Calculated properties

- C8H4N2Se2 [P2_1/c], at a pressure of 1.5 GPa: r2SCAN+D3(BJ) cell volume per atom 11 Å3/atom
- HfMoN2 [P-6m2], biaxially strained by -2.25% in the (10-10) plane: PBEsol cell volume per atom 11 Å3/atom
- krypton [Fm-3m], at a pressure of 8 GPa: LDA cell volume per atom 26 Å3/atom
- Zn2Si2PSb2As [C2], biaxially strained by +4.5% in the (001) plane: CHGNet 0.3.0+D3(BJ) (machine-learned potential) (remark: doubtful: it relaxed to a cell whose proportions differ from the given one's by over 8%) cell volume per atom 23 Å3/atom
- Ba2CdB2O6 [R-3m]: SOGGA cell volume per atom 13 Å3/atom
- Ta4AlGa [Cmmm]: OFR2 cell volume per atom 17 Å3/atom
- Sr [Im-3m]: r2SCAN+rVV10 cell volume per atom 55 Å3/atom; vs measured: Sr (Fm-3m): volume = 56.32 Å³/atom (diffraction)
- InAl2Ga2P3As2 [Cm]: r2SCAN cell volume per atom 22 Å3/atom
- VReSe4 [Cm], at a pressure of 2 GPa: rVV10 cell volume per atom 20 Å3/atom
- NaLi2AcP2 [P-3m1], under uniaxial strain of +0.8% in the [0001] direction: r2SCAN cell volume per atom 20 Å3/atom
- Fe2Pd3Ni [C2/m]: MACE-MPA-0 (machine-learned potential) cell volume per atom 14 Å3/atom
- C10H12N2 [P-1]: rVV10 (remark: doubtful: two programs disagree under rVV10) cell volume per atom 9 Å3/atom; vs measured: volume = 8.84 Å³/atom (100 K, diffraction)
- TCNE [P2_1/c], at a pressure of 4 GPa: HSE06+D3 cell volume per atom 13 Å3/atom
- Sr2CN2H2 [P-3m1]: B1WC cell volume per atom 17 Å3/atom
- CdS [R3m]: PET-MAD-S 1.6 (machine-learned potential) cell volume per atom 25 Å3/atom; vs measured: CdS (F-43m): volume = 24.81 Å³/atom (diffraction)
- ScMn2 [Fd-3m]: PBEsol cell volume per atom 13 Å3/atom